Calculated properties

Compound  Symmetry  System  Theory  Remark  Calculated VBM–CBM gap [eV]  measured
C2HgN2Se2  P2_1/c, monoclinic  -  optB88-vdW  -  1.91  -
hafnium niobium selenide (Hf2NbSe6)  C2/m, monoclinic  using the Hf2VSe6 cell parameters  HSE06+D3(BJ)  -  0.00  -
intermetallic TiCu3Al  Cmcm, orthorhombic  -  HSE06  -  0.00  -
beryllium zinc telluride (BeZnTe2)  Cm, monoclinic  -  LDA  -  1.82  -
NaAgCdSeS  P3m1  -1.5% uniaxial strain along [1-100]  M06  -  1.51  -
silver aluminum sulfide (Ag3AlS4)  Fmm2, orthorhombic  -  r²SCAN-L  -  0.00  -
Lu4AsTe3  Cmmm  -  LDA  -  0.00  -
Sr2Ag2MnO2Se2  I4/mmm, tetragonal  -  SOGGA11  -  0.00  -
Lu2TaN3O  Immm, orthorhombic  -  HISS  -  1.77  -
titanium molybdenum tantalum carbide (TiMoTaC3)  P3m1, trigonal  uniaxial strain ε = -2% along [0001]  r2SCAN  -  0.00  -
Cd4Se3Te  Cm, monoclinic  (100) biaxial strain, ε∥ = +2.4%, ε⊥ = 0  HSE06@PBE  -  1.03  -
zirconium aluminum oxide (Zr2AlO)  P6_3/mmc, hexagonal  -  HISS  -  0.00  -
C6H5NO3  P2_1/m, monoclinic  under an applied pressure of 2 GPa  HSE06+D3  -  3.67  -
BaB2O3F2  P31m, trigonal  -  LDA  -  7.10  -
strontium lutetium niobium oxide (Sr2LuNbO6)  C2/m, monoclinic  -  HSE06  -  4.89  -
C3H5AuClN  P2_1/m, monoclinic  under an applied pressure of 2 GPa  r²SCAN+D3(BJ)  -  3.35  -
CuGa2S4  P-3m1  on the lattice of CrGa2S4  rVV10  -  0.00  -
intermetallic Co2Pd3Ni4  C2/m, monoclinic  -  optPBE-vdW  -  0.00  -
CsSrCaO6Cl  R3, rhombohedral  -  r2SCAN  -  1.95  -
iridium silicide (Ir2Si)  I4/mmm, tetragonal  using the Pt2Si cell parameters  LDA (VWN)  -  0.00  -
niobium tungsten vanadium oxide (Nb2WVO8)  Cmmm, orthorhombic  -  HSE06  not the ground state; doubtful  0.66  -
intermetallic Co7RhNi2  P3m1, trigonal  -  PBEsol+DMFT  -  0.00  -
C16H4Cl4As4  P-1, triclinic  under an applied pressure of 1.5 GPa  HSE06+D3(BJ)  -  0.00  -
Ag3PS4  Pmn2_1, orthorhombic  uniaxial strain ε = -3.6% along [010]  HSE06  -  2.22  unstrained Ag3PS4 (Pmn21): band gap 2.43 eV (powder, diffuse reflectance)
Gd3Te2F4  I4/mmm, tetragonal  -  r2SCAN  doubtful: the run may have ended in a false, metastable or unconverged electronic or spin state  0.00  -
intermetallic Hf2W7  P-3m1, trigonal  ε_biax = -3% in the (0001) plane  PBEsol  -  0.00  -
cadmium zirconium fluoride (CdZrF6)  P-31c, trigonal  ε_biax = -0.5% in the (0001) plane  WC  -  5.95  -
O3-NaScO2  R-3m  +4.5% shear strain between [0001] and [1-100]  DD-RSH-CAM  -  7.58  -
La2OSeF2  R-3m, rhombohedral  under an applied pressure of 12 GPa  HSE06  -  4.03  -
intermetallic V2CrRh5  Amm2, orthorhombic  Amm2 chemical order, 100% hetero-pairs  PBEsol  not the ground state  0.00  -
SiNH6F  R3m, rhombohedral  under an applied pressure of 0.5 GPa  r²SCAN+D3(BJ)  -  5.50  -
ScTiAg4  P4/mmm  on the lattice of ScTiCu4  PBEsol  -  0.00  -